Computed values

Within PET-OMat-S+D3(BJ) (machine-learned potential), RbVBr$_6$ (F$\bar{4}$3m, No. 216) ([001] axis strained uniaxially by +3%) is found to have a total energy per atom referenced to zero strain of 0.656 meV/atom and a uniaxial tensile stress (negative in compression) of 0.202 GPa.
C$_6$H$_{12}$S$_2$ (P$\bar{1}$, No. 2) was studied in r²SCAN+D3(BJ), where its E$_f$ equals -0.2 eV per atom.
Within SG4, Yb$_2$O$_2$S (P$\bar{3}$m1, No. 164) (remark: 4f levels left out) is found to have a theoretical minimum direct band gap of 3.064 eV.
Within DFT-PBEsol, HfVMo$_2$N$_4$ (P3m1, No. 156) ((0001) biaxial strain, ε$_∥$ = +1%, ε$_⊥$ = 0) (remark: doubtful: the average over energy may be far from the value at the Fermi level itself, and can even change the other way) is found to have a near-Fermi-level density of states (DOS, window half-width ≈ 0.2 eV) of 0.456 states/eV per atom.
C$_{14}$H$_{12}$N$_2$S$_4$ (P$\bar{1}$, No. 2) (at 2 GPa) was studied in r²SCAN+D3(BJ), where its m$_h$* (harmonic average over directions) equals 2.586 m_e.
Hf4BC3 (Pm-3m) (+2.4% uniaxial strain along [111]) was studied in MS2, where its volume equals 13 Å³/atom.
Within hybrid DFT (HSE06), SrCa$_2$MoN$_4$ (Pmn2$_1$, No. 31) is found to have a theoretical minimum direct band gap of 3.736 eV.
Ta$_2$WMo$_5$ (I4/mmm, No. 139) was studied in MS-PBEl, where its near-Fermi-level density of states (DOS, window half-width ≈ 0.2 eV) equals 0.481 states/eV per atom.
TlPS$_3$ (Immm, No. 71) was studied in DFT (r2SCAN), where its median optical transition energy E$_{med}$ equals 5.852 eV.
HfCo$_4$Ge$_3$ (I4/mmm, No. 139) was studied in DFT-PBEsol, where its elastic stiffness coefficient c$_{13}$ equals 160.5 GPa, its elastic stiffness coefficient c$_{33}$ equals 247.3 GPa, its elastic stiffness coefficient c$_{44}$ equals 47.68 GPa, its largest local magnetic moment (spin contribution) equals 0.464 Bohr magnetons, its Poisson's ratio from the Hill-averaged bulk and shear moduli equals 0.365 and its longitudinal sound velocity v$_l$ (polycrystalline) equals 5.065 km s⁻¹.
TiMo$_3$ (Fm$\bar{3}$m, No. 225) (at 5 GPa) was studied in DFT (LDA), where its near-Fermi-level density of states (DOS, window half-width ≈ 0.2 eV) equals 0.728 states/eV per atom and its average electron speed at the Fermi level equals 6.155 10⁵ m/s.
Within r²SCAN+D3(BJ), C$_8$H$_6$S$_2$ (P2$_1$/c, No. 14) (uniaxial [001] strain of +1.5%, laterally clamped) is found to have a total energy per atom referenced to zero strain of 0.105 meV/atom and a uniaxial tensile stress (negative in compression) of 0.171 GPa.
Within hybrid DFT (HSE06), Cu4LiAl (C2/m) (+2% uniaxial strain along [001]) is found to have a near-Fermi-level density of states (DOS, window half-width ≈ 0.2 eV) of 0.240 states/eV per atom.
Within DFT (r2SCAN), MnFe2PdNi2 (P4mm) is found to have a magnetic moment of 1.9 Bohr magnetons per atom.
Li$_2$MnCl$_4$ (I$\bar{4}$, No. 82) was studied in SCAN (remark: doubtful), where its electron band mass equals 6.83 m_e.
Measurements on MgS (Fm-3m) find a volume of 17.61 Å³/atom (diffraction). MgS (P3m1) was studied in PET-OMat-S (machine-learned potential), where its volume equals 23 Å³/atom.
Within MACE-MPA-0 (machine-learned potential), Ni$_3$Pb (Pm$\bar{3}$m, No. 221) is found to have an E$_f$ of 0.2 eV per atom.
In the lab, unstrained YCuO2 (3-layer polytype, R-3m) shows a = 3.53, c = 17.13 Å (powder). delafossite YCuO$_2$ (R$\bar{3}$m, No. 166) (under biaxial strain of +3% in the (0001) plane) was studied in hybrid DFT (HSE06), where its cell parameter a equals 3.627 Å, its c equals 16.81 Å, its theoretical density equals 4.796 g/cc, its average nearest-neighbor distance ⟨d$_{NN}$⟩ equals 1.944 Å, its minimum distance from Y to its nearest neighbors equals 2.313 Å and its maximum first-shell Y–neighbour separation r$_{max}$ equals 2.313 Å.
Fe3Sn4 (C2/m) was studied in PBEsol+DMFT, where its maximum dynamically screened moment of a d shell in the paramagnetic state equals 1.650 Bohr magnetons, its largest instantaneous d-electron local moment equals 2.227 Bohr magnetons and its quasiparticle mass enhancement equals 3.690.
Fe$_2$CoPd (Cmmm, No. 65) was studied in DFT-PBEsol, where its magnetic moment equals 1.9 Bohr magnetons per atom.
Within SOGGA, Y$_2$Mn$_2$Ga$_2$B (C2/m, No. 12) (under biaxial strain of -1% in the (100) plane) is found to have a near-Fermi-level density of states (DOS, window half-width ≈ 0.2 eV) of 0.612 states/eV per atom.
Within hybrid DFT (HSE06), ScNb3C2P2 (P3m1) is found to have a theoretical band gap E$_g$ of 0.0 eV.
Within SevenNet-l3i5 (machine-learned potential), HfTi2V2N5 (R3m) is found to have an E$_f$ of -1.4 eV per atom.
Rb$_2$SnH$_5$F (I4mm, No. 107) ([100] axis strained uniaxially by +2.25%) was studied in HSE06+BSE, where its lowest direct exciton binding energy equals 0.934 eV.
Within hybrid DFT (HSE06), Cr$_4$WC$_4$N (R$\bar{3}$m, No. 166) (remark: doubtful: it includes the strain energy of another functional's geometry) is found to have an E$_f$ of 0.1 eV per atom.
PoCl$_2$ (P4/mmm, No. 123) (initial space group P4/mmm) was studied in DFT-PBEsol, where its E$_f$ equals -0.3 eV per atom.
La$_2$Mg$_5$Si$_3$ (P4mm, No. 99) was studied in PET-MAD-S 1.6 (machine-learned potential), where its lowest zone-centre optic mode frequency (negative when imaginary) equals 68.39 cm⁻¹.
Cu$_2$CdSnS$_4$ (Pmm2, No. 25) was studied in PET-MAD-S 1.6 (machine-learned potential), where its E$_f$ equals -0.5 eV per atom.
Experiment gives unstrained HfO2 (monoclinic, P21/c) a band gap of 5.8 eV. Within hybrid DFT (HSE06), HfO$_2$ (Pca2$_1$, No. 29) ([001] axis strained uniaxially by -1.5%) is found to have a theoretical band gap E$_g$ of 6.1 eV.
VCrIr$_{10}$ (Imm2, No. 44) was studied in PET-OMat-S (machine-learned potential), where its E$_f$ equals -0.2 eV per atom.
Within DFT (r2SCAN), Ca$_4$ZnCu$_5$Al$_2$ (Amm2, No. 38) is found to have an E$_f$ of -0.2 eV per atom.
CrCo$_4$Ga$_3$ (Pmmm, No. 47) was studied in MACE-MPA-0 (machine-learned potential), where its E$_f$ equals -0.2 eV per atom.